Calculated properties

1. CuAl2-type iron digermanide, at 6 GPa: hybrid DFT (HSE06) density of states within about 0.2 eV of the Fermi level 0.209 states/eV per atom, spin polarisation near the Fermi level 50.83 %, largest spin moment on one atom 2.525 μB; vs observed: FeGe2 (tetragonal Al2Cu type, I4/mcm) at ambient pressure: ordered moment 1.2 μB (for Fe)
2. ZrVRu$_{2}$ (space group P4/mmm): DFT (PBEsol) density of states within about 0.2 eV of the Fermi level 1.220 states/eV per atom, mean Fermi velocity 2.294 10⁵ m/s, shear modulus (Hill average) 48.44 GPa, Young's modulus (Hill average) 135.6 GPa, elastic constant C11 336.8 GPa, elastic constant C12 129.7 GPa
3. BaTeSe$_{2}$ (space group P4mm), +2% biaxial strain in the (001) plane: LAK (remark: doubtful: the k-points may have missed a band edge, or a crossing of bands) density of states within about 0.2 eV of the Fermi level 0.057 states/eV per atom
4. CaRh2Sn2 (space group Fmmm): PBEsol+DMFT calculated band gap 0.00 eV
5. ordered ZrS$_{0.5}$Se$_{0.5}$Te (space group P3m1): rVV10 (remark: without LO-TO splitting) highest zone-center phonon 275 cm⁻¹
6. GeSiC2 (space group P-4m2): DFT (r2SCAN) lowest optical phonon at the zone centre (negative if imaginary) 296.3 cm⁻¹, mean lattice thermal conductivity at 300 K 234.2 W/(m K), lattice thermal conductivity across the c axis at 300 K 253.9 W/(m K), lattice thermal conductivity along the c axis at 300 K 194.9 W/(m K), mean lattice thermal conductivity at 300 K with a single isotope of each element 357.5 W/(m K)
7. NbZrTa$_{2}$N$_{4}$ (space group Pmm2): DFT-LDA density of states within about 0.2 eV of the Fermi level 0.341 states/eV per atom
8. Ba$_{2}$CrVSO$_{5}$ (space group I4mm): AM05 (remark: not the ground state) largest spin moment on one atom 2.671 μB
9. ordered Sn$_{0.5}$Ge$_{0.5}$S$_{2}$ (space group I$\bar{4}$), +3% biaxial strain in the (100) plane: DFT-LDA lowest optical phonon at the zone centre (negative if imaginary) 66.25 cm⁻¹
10. HfMo5 (space group P4/mmm): DFT (PBEsol) phonon-limited resistivity at 300 K 6.1 μΩ cm
11. Mg4GaSn (space group P4/mmm): vdW-DF2 formation energy -0.13 eV per atom
12. pyrite-type silica: DFT (r2SCAN) calculated smallest direct gap 5.352 eV; vs observed: SiO2 (P42/mnm): optical gap 8.75 eV (single crystal, 290 K, optical absorption threshold)